Simulation summary

MgScZnPt in P4mm | LDA | ΔH_f: -0.68 eV/atom
C4 Hf1 Si1 V2 in P3m1, no. 156 | PBEsol | bulk modulus: 192 GPa
At4 Cd4 Cl3 F1 in I-42m, no. 121 | BEEF-vdW | volume per atom: 32.9 Å³ per atom
NiAl4Si in P4/mmm | r2SCAN | ΔH_f: -0.25 eV/atom
Hf1 Nb3 S8 in C2/m, no. 12 | vdW-DF3-opt2 | ΔH_f: -1.31 eV/atom
ordered AlAs0.4Sb0.6 in I-4m2, no. 119, +1% biaxial strain in the (001) plane | MS0 | ΔE vs. the undeformed cell: 1.668 meV atom⁻¹ | mean in-plane stress σ_∥ (positive = tensile): 0.992 GPa
Fe5 Mn3 in R32, no. 155 | HSE06 | average DOS within approximately ±0.4 eV of the Fermi level: 0.454 states/eV per atom | spin polarisation near the Fermi level: -44.75 % | highest zone-center phonon frequency of the computed cell: 337.5 cm-1 | max. atomic spin moment m_s: 4.013 μ_B
Mg5 P4 Sr1 in P-3m1, no. 164 | r2SCAN | conduction-band effective mass: 0.47 mₑ
ordered Cd0.8Zn0.2S0.6Se0.4 in R3m, no. 160 | TM | volume per atom: 25.2 Å³ per atom
AuAg2In in I-4m2 | PET-OMat-S (machine-learned potential) | bulk modulus: 86 GPa
hexagonal Be3N2, +2.4% biaxial strain in the (0001) plane | r2SCAN | volume per atom: 7.0 Å³ per atom; vs measured: unstrained Be3N2 (Ia-3): volume 6.75 Å³/atom (diffraction)
Cl1 La1 O2 Pb1 in P2_1/m, no. 11 | r²SCAN+rVV10 | conduction-band effective mass: 0.56 mₑ
Mg1 O3 Sn1 in Cmcm, no. 63 | HSE06+BSE | BSE refractive index at 589 nm: 2.003
Li3 Se4 Ta1 in P-43m, no. 215 | r2SCAN | D_calc: 3.513 g/cm3 | mean nearest-neighbor separation: 2.483 angstrom | lattice parameter a: 6.255 angstrom | average nearest-neighbor distance at the 4-coordinate Ta site: 2.399 angstrom
La3 P2 Se1 in Immm, no. 71, on the lattice of La3P2S | HSE06 | average DOS within approximately ±0.2 eV of the Fermi level: 0.235 states/eV per atom
CsZn2BO3Cl2 in R32, -1.5% biaxial strain in the (0001) plane | SevenNet-0 (machine-learned potential) | wavenumber of the lowest-lying optical phonon at the Brillouin zone centre (negative if imaginary): 30.72 cm-1